Within HSE06, BeZn3Te4 (I-42m) is found to have a calculated band gap of 2.72 eV.
Within rSCAN, Cs2SiH6 (Fm-3m) is found to have a mean electron effective mass of 0.43 electron masses.
BaCuZnIn (R3m) was studied in PBEsol, where its resistivity times mean free path, ρλ (mean over directions) equals 15.12 10⁻¹⁶ Ω m², its resistivity times mean free path, ρλ (in the basal plane) equals 13.42 10⁻¹⁶ Ω m², its resistivity times mean free path, ρλ (along c) equals 20.25 10⁻¹⁶ Ω m², its Poisson's ratio (Hill average) equals 0.312, its longitudinal speed of sound in a polycrystal equals 3.347 km/s and its transverse speed of sound in a polycrystal equals 1.750 km/s.
Within SCAN+rVV10, KCsLiVTe4 (I-4) is found to have a hole mass (harmonic mean over directions) of 1.352 m_e.
Within WC, HfZr2MoN4 (P3m1) is found to have a density of states within about 0.2 eV of the Fermi level of 0.572 states/eV per atom.
Cd3In2O6 (R3m) (on the lattice of Mg3In2O6) was studied in HSE06, where its calculated band gap equals 1.63 eV.
Within HSE06, L10 NiFe (biaxial ε∥ = +1.5%, (110) plane) (remark: doubtful: it relaxed to a cell whose proportions differ from the given one's by over 8%) is found to have a lowest optical phonon at the zone centre (negative if imaginary) of 202.0 cm⁻¹.
Within HSE06, CuGeF6 (P-1) (biaxial ε∥ = -0.5%, (001) plane) is found to have a lattice constant a of 4.970 Å, a lattice constant b of 5.131 Å, a lattice constant c of 5.213 Å, a density of 4.164 g/cm³, a mean distance to the nearest neighbour of 1.813 Å and a shortest distance from Cu to its first shell of neighbours of 1.936 Å.
Within HISS, In3VO4 (Imm2) (remark: doubtful) is found to have a mean electron effective mass of 0.37 electron masses.
Within MACE-MPA-0 (machine-learned potential), HfIr7 (Fm-3m) is found to have a longitudinal speed of sound in a polycrystal of 5.209 km/s, a transverse speed of sound in a polycrystal of 2.923 km/s and an elastic Debye temperature of 392.8 K.
Within r2SCAN+D3(BJ), KLaSn2O6 (Imm2) is found to have a hole mass (harmonic mean over directions) of 1.635 m_e.
Within r2SCAN, RhIn2 (Fm-3m) (at the lattice parameters of AuIn2) is found to have a resistivity at 300 K of 11.9 μΩ cm.
BSiPN4 (R3) was studied in PET-OMat-S (machine-learned potential), where its formation energy equals -0.90 eV per atom.
CaNi3 (R-3m) was studied in HSE06 (remark: without LO-TO splitting), where its highest zone-center phonon frequency equals 241 cm⁻¹.
Within PET-OMat-S (machine-learned potential), PtCuIn4 (I422) is found to have a shear modulus (Hill average) of 14.49 GPa, a Young's modulus (Hill average) of 41.14 GPa, an elastic constant C11 of 120.2 GPa, an elastic constant C12 of 74.04 GPa, an elastic constant C13 of 69.02 GPa and an elastic constant C33 of 108.3 GPa.
Within PBEsol, CaSeO4 (Pmn21) is found to have a transverse speed of sound in a polycrystal of 2.417 km/s and an elastic Debye temperature of 329.3 K.
Within LAK, Si2GeGa (Cm) is found to have a volume of 20.3 Å³ per atom.
ScGaN2 (P2/m) (biaxial ε∥ = +2.4%, (100) plane) was studied in r2SCAN, where its lowest optical phonon at the zone centre (negative if imaginary) equals -111.2 cm⁻¹.
monoclinic LaNbO4 was studied in r2SCAN, where its volume equals 14.0 Å³ per atom. Experimentally, it has a volume of 13.85 Å³/atom (diffraction).
SrAg4In (F-43m) was studied in PBEsol, where its resistivity at 300 K equals 19.6 μΩ cm.
Within PET-OMat-S+D3(BJ) (machine-learned potential), P2S3 (Pnma) is found to have a bulk modulus of 23 GPa.
Within WC, LiNbO3-type MgTiO3 (R3c) is found to have a mean electron effective mass of 1.81 electron masses.
Within r2SCAN+D4, InGa4PAs4 (R3m) (at 3 GPa) is found to have a volume of 22.2 Å³ per atom.
Hf2NbTe6 (P-31m) was studied in HISS, where its density of states within about 0.4 eV of the Fermi level equals 0.385 states/eV per atom.
Co3Ge (Pm-3m) was studied in PBEsol+DMFT, where its largest lasting moment of a d shell in the paramagnet equals 0.692 μB, its largest instantaneous moment of a d shell equals 1.554 μB and its mass enhancement of the quasiparticles equals 2.223.
Within HSE06, normal spinel MgAl2O4 (+0.8% [110] uniaxial strain) is found to have a calculated smallest direct gap of 7.150 eV.
Sn2HfGeN4 (Cm) (+2% uniaxial strain along [010]) was studied in RS-DDH, where its calculated smallest direct gap equals 2.326 eV.
Within r2SCAN+D3(BJ), Sb2S2Se (R-3m) (at a pressure of 3 GPa) (remark: without LO-TO splitting) is found to have a highest zone-center phonon frequency of 294 cm⁻¹.
Within PBEsol, GdScO3 (Pnma) (+3% uniaxial strain along [100]) is found to have a volume of 12.4 Å³ per atom. In experiments on unstrained GdScO3 (Pnma), the volume is 12.47 Å³/atom (diffraction).
Within PBEsol, Ta2RhRu (P4/mmm) is found to have an elastic constant C33 of 393.1 GPa, an elastic constant C44 of 74.58 GPa, a Drude plasma energy (mean over directions) of 6.274 eV, a Drude plasma energy (in the basal plane) of 6.650 eV, a Drude plasma energy (along c) of 5.447 eV and a resistivity times mean free path, ρλ (mean over directions) of 6.570 10⁻¹⁶ Ω m².
Within HISS, WCo2Ni (I4/mmm) (remark: without LO-TO splitting) is found to have a highest zone-center phonon frequency of 288 cm⁻¹.
Au4Cu (I4/mmm) was studied in r2SCAN, where its lattice constant a equals 2.925 Å, its lattice constant c equals 19.10 Å, its density equals 17.30 g/cm³ and its mean distance to the nearest neighbour equals 2.764 Å.